Calculated properties

compound & space group & theory & maximum local spin moment [μ_B] & expt. \\
\hline
manganese(II,III) oxide & Fdd2 & r2SCAN & 4.236 & Mn3O4 (I41/amd): ordered moment = 4.2 μB (give or take 0.1, for Mn²⁺ on the tetrahedral site, the largest, at 10 K, by neutron diffraction, on a powder of the natural mineral) \\